HISS predicts that the Pt4Ru5(110) surface (space group I4/mmm) (11.5 Å thick film) has a theoretical E_gap of 0.00 eV. r2SCAN gives ordered CdS0.2Te0.8 (space group Cm) a theoretical E_gap of 0.71 eV. HSE06 gives a two-dimensional (2D) nanosheet of molybdenum ditelluride (MoTe2) (space group P-6m2) (number of layers: 4) a theoretical E_gap of 1.47 eV. When MoTe2 (phase not stated) is measured, the optical gap is 1.1 eV (monolayer, direct gap). HSE06 predicts that F7InLuSc (space group Immm) has a theoretical E_gap of 5.02 eV. HISS gives the AsInSeZn(11-20) surface (space group R3m) (4.2 Å thick film) a theoretical E_gap of 2.95 eV. PBEsol gives the Fe2Pd7(010) surface (space group Fmmm) (11.3 Å thick film) a theoretical E_gap of 0.00 eV. PBEsol+DMFT predicts that MgMn2Rh3 (space group P4/mmm) has a theoretical E_gap of 0.00 eV. PBEsol predicts that the (110) surface of ZrTi2Ru3 (space group P4/mmm) (8.8 Å film) has a theoretical E_gap of 0.00 eV. HSE06 predicts that the (010) surface of NbWMo4 (space group Cmm2) (11.2 Å film) has a theoretical E_gap of 0.00 eV. HSE06@PBE predicts that ordered GaSe0.5S0.5 (space group R3m) has a theoretical E_gap of 2.07 eV. HSE12s gives Cd2Hg2S5Zn (space group Cm) a theoretical E_gap of 1.56 eV. PBEsol+DMFT predicts that Al3CoPd2 (space group P4/mmm) has a theoretical E_gap of 0.00 eV. HSE03 predicts that CdInPS (space group R3m) has a theoretical E_gap of 1.37 eV. PBEsol gives the GeNi2SiTa2(010) surface (space group Pmc2_1) (14.1 Å thick film) a theoretical E_gap of 0.00 eV. r2SCAN predicts that the (110) surface of Rh3Ni (space group Pmmm) (8.6 Å film) has a theoretical E_gap of 0.00 eV. HSE06 predicts that Al2AsGa2P3 (space group P3m1) has a theoretical E_gap of 2.10 eV. r2SCAN+rVV10 predicts that the (010) face of iron(II) niobate (FeNb2O6) (space group C2/m) (5.6 Å thick film) has a theoretical E_gap of 0.51 eV. When bulk FeNb2O6 (columbite, Pbcn) is measured, the optical gap is 2.08 eV (Fe2+ to Nb5+ charge-transfer transition). revPBE0 gives AgBa2CuSb2Sr2 (space group P-4m2) a theoretical E_gap of 1.08 eV. HSE06 predicts that the MoV6W5(001) surface (space group Immm) (19.3 Å thick film) has a theoretical E_gap of 0.00 eV. PBEsol predicts that the S3SnZr(010) surface (space group Pnma) (5.5 Å thick film) has a theoretical E_gap of 1.43 eV. When bulk S3SnZr (Pnma) is measured, the band gap is 1.21 eV (powder, optical measurement). r2SCAN+D3(BJ) gives the (010) surface of Cd3ZnS3Se (space group Cm) (4.1 Å film) a theoretical E_gap of 2.84 eV. HSEsol+SOC gives the (100) surface of Ni3Cu2Ga (space group Cmmm) (7.3 Å film) a theoretical E_gap of 0.00 eV. SOGGA gives La8SSb2SeTe4 (space group C2/m) a theoretical E_gap of 0.00 eV. HSE06 predicts that Y2S2Se (space group Immm) has a theoretical E_gap of 2.79 eV.